When the (100) RuAl8 surface [#139] (12.6 Å thick layer) is calculated with HSE12s, the density of states within about 0.2 eV of the Fermi level is 0.336 states/eV per atom.
We ran r2SCAN+D3(BJ) on NbSn2Se5S [#8] and found that its density is 5.534 g/cm³, its mean distance to the nearest neighbour is 2.608 Å, its lattice constant a is 14.04 Å, its lattice constant b is 3.692 Å, its lattice constant c is 9.028 Å and its β of the conventional cell is 103.7 °.
As measured, undoped CaF2 (Fm-3m) has a band gap of 12.0 eV. We ran WC on a neutral Ca vacancy (site 2 of 2) in CaF2 [P-62m] (27-atom cell) and found that its theoretical widest gap near the Fermi level is 7.438 eV and its theoretical gap between filled and empty levels is 0.000 eV.
We ran r²SCAN on LiFeSnPbO6 [#146] (remark: doubtful: the cell and its end members may not have kept one structure) and found that its energy of mixing from LiFePb2O6 and LiFeSn2O6 in the R3 structure is 35.65 meV/atom.
When the (10-10) FePt2 surface [#194] (14.9 Å thick layer) is calculated with HSE06, the net magnetic moment is 1.42 μB per atom.
When the (100) Ag7Cu surface [#65] (11.7 Å thick layer) is calculated with PET-OMat-S (machine-learned potential), the surface energy is 0.87 J/m².
When an isolated sheet of CaI2 is calculated with HISS, the electron affinity is 2.28 eV.
We ran HSE06 on Ba2CN2I2 [#12] (remark: doubtful) and found that its mean electron effective mass is 0.78 electron masses.